Calculated properties

Calculations on Br6K2NiV in P21/c, monoclinic with r2SCAN+U yield a volume of 27.5 Å³ per atom. With r2SCAN+U, we obtain for ordered TiI1.5Cl1.5 in P-62m, hexagonal a volume of 36.3 Å³ per atom. Calculations on ClGa in Fm-3m, cubic with DFT-PBE yield a volume of 28.4 Å³ per atom. With DFT-PBE, we obtain for ClHoO in P4/nmm, tetragonal a volume of 17.0 Å³ per atom. Experiment gives ClHoO (P4/nmm) a volume of 16.68 Å³/atom (diffraction). Calculations on Cd3Cr2O6 in C2/m, monoclinic with r2SCAN+U yield a volume of 12.4 Å³ per atom. Calculations on Mn2O4Sr in Ama2, orthorhombic with r2SCAN+U yield a volume of 11.8 Å³ per atom. Calculations on Cl2O5Sc2Sr3 in Cmmm, orthorhombic with hybrid DFT (HSE06) yield a volume of 19.1 Å³ per atom. Calculations on BeCo3Ga2 in P4/mmm, tetragonal with DFT (r2SCAN) yield a volume of 10.5 Å³ per atom. With DFT-PBE, we obtain for As2Cs2GaNa in Ibam, orthorhombic a volume of 33.0 Å³ per atom. Calculations on Cl6ThTl2 in I4/mmm, tetragonal with r2SCAN+rVV10 yield a volume of 34.0 Å³ per atom. With r2SCAN+rVV10, we obtain for Mo2NaO4 in P-1, triclinic a volume of 11.8 Å³ per atom. With DFT-PBE, we obtain for CaHf2O6Sn in R-3, rhombohedral a volume of 17.1 Å³ per atom. Calculations on FFe2GeO4 in C2/c, monoclinic with r2SCAN+U yield a volume of 12.5 Å³ per atom. With r2SCAN+rVV10, we obtain for Cd2Pd2Sr in I4/mmm, tetragonal a volume of 22.4 Å³ per atom. With r2SCAN+U, we obtain for CrF3Fe2O3 in R-3, rhombohedral a volume of 11.5 Å³ per atom. With DFT-PBE, we obtain for GdIr2 in Fd-3m, cubic a volume of 18.3 Å³ per atom. Experiment gives it a volume of 17.93 Å³/atom (diffraction). Calculations on F3MnNa in R3, rhombohedral with DFT (r2SCAN) yield a volume of 13.2 Å³ per atom. In the lab, F3MnNa (Pnma) shows a volume of 12.76 Å³/atom (diffraction). With DFT-PBE, we obtain for B2Ca2Rh5 in Pbam, orthorhombic a volume of 15.8 Å³ per atom. With DFT-PBE, we obtain for B2ErIr2 in Fddd, orthorhombic a volume of 14.6 Å³ per atom. Calculations on HP2Rb3Zn in Cm, monoclinic with DFT (r2SCAN) yield a volume of 33.1 Å³ per atom. Calculations on NaP4Ru4 in P4/mmm, tetragonal with r2SCAN+rVV10 yield a volume of 16.2 Å³ per atom. With r2SCAN+rVV10, we obtain for B3O4Cl in C2 a volume of 12.3 Å³ per atom. With DFT (r2SCAN), we obtain for CoNa2O3 in Cmcm, orthorhombic a volume of 15.7 Å³ per atom. With hybrid DFT (HSE06), we obtain for O7Sb2Si2 in Imm2, orthorhombic a volume of 23.6 Å³ per atom. With PBE+U, we obtain for Fe3VO6 in R-3 a volume of 10.4 Å³ per atom. Calculations on Rh2As in P4/nmm with DFT (r2SCAN) yield a volume of 14.8 Å³ per atom. With DFT (r2SCAN), we obtain for CuO6Pt2Sr in Cmmm, orthorhombic a volume of 12.1 Å³ per atom. With DFT-PBE, we obtain for thortveitite-type Cu2O7P2 a volume of 11.8 Å³ per atom. Experiment gives it a volume of 10.91 Å³/atom (diffraction). With DFT (r2SCAN), we obtain for AlCuS3Zn in C2221, orthorhombic a volume of 18.8 Å³ per atom. Calculations on MoN in R3m, rhombohedral with DFT (r2SCAN) yield a volume of 10.0 Å³ per atom. Measurements on MoN (P63mc) find a volume of 10.01 Å³/atom (diffraction). Calculations on IK in P63/mmc, hexagonal with r2SCAN+rVV10 yield a volume of 53.9 Å³ per atom. When IK (Fm-3m) is measured, the volume is 44.09 Å³/atom (diffraction). With DFT (r2SCAN), we obtain for GdIr4Zn in Cmmm a volume of 17.0 Å³ per atom.